Simulation summary

[r²SCAN] Mg1 Si1 Y1 (Pnma, orthorhombic): calculated band gap = 0.00 eV
[HSE06] body-centered tetragonal zinc(II) oxide: calculated band gap = 2.53 eV [experiment: ZnO (P63mc): band gap 3.37 eV (300 K)]
[r²SCAN+U] Cr1 Mg1 O6 Si2 (C2/c, monoclinic): calculated band gap = 1.70 eV
[HSE06] CaAg5SbO6 (P-31c): calculated band gap = 1.40 eV
[HSE06] Br6 Cu1 I1 K2 (I4/mmm, tetragonal): calculated band gap = 0.57 eV
[r²SCAN] Ni1 Si1 Te1 (Pca21, orthorhombic): calculated band gap = 0.00 eV
[HSE06] Ba9 Ca3 Mo4 N16 (P21, monoclinic): calculated band gap = 3.04 eV
[HSE06] RbNiRhS3 (P21/m): calculated band gap = 1.74 eV
[r²SCAN] Fe1 Pd12 Zr3 (P4/mmm, tetragonal): calculated band gap = 0.00 eV
[HSE06] La2 Mo1 O6 (P21/c, monoclinic): calculated band gap = 3.74 eV [experiment: La2 Mo1 O6 (I-42m): band gap 3.65 eV (powder, absorption edge from reflection spectrum)]
[r²SCAN+U+rVV10] Fe2 Hg1 I8 K1 (P-1, triclinic): calculated band gap = 0.00 eV
[r²SCAN+rVV10] Cs2 Na2 Np1 S4 (C2/m, monoclinic): calculated band gap = 1.35 eV
[r²SCAN+rVV10] Y5GaSe5 (C2/m): calculated band gap = 0.00 eV
[HSE06] FeSn (C2/m): calculated band gap = 0.00 eV [experiment: FeSn (P6/mmm): band gap 0 eV (metallic, no gap)]
[HSE06] Ba2InGaO5 (Imma): calculated band gap = 2.91 eV
[HSE06] Be1 Cs1 Se3 Y1 (Cmcm, orthorhombic): calculated band gap = 2.93 eV
[HSE06] At1 H3 Li1 N1 (P21, monoclinic): calculated band gap = 4.21 eV
[r²SCAN] green phase Gd-211: calculated band gap = 1.53 eV
[r²SCAN+U] Cu3 In2 O16 P4 (P21/c, monoclinic): calculated band gap = 2.06 eV
[HSE06] As2 Ca1 P1 (P-1, triclinic): calculated band gap = 0.26 eV
[HSE06] Br1 Cl5 Ir1 Rb2 (I4mm, tetragonal): calculated band gap = 0.93 eV
[HSE06] Al1 Cr1 Ti1 (Amm2, orthorhombic): calculated band gap = 0.00 eV
[r²SCAN] Ga1 Mg2 Sn1 (P4/mmm, tetragonal): calculated band gap = 0.00 eV
[HSE06] O5 Ta1 V1 (P4/n, tetragonal): calculated band gap = 3.32 eV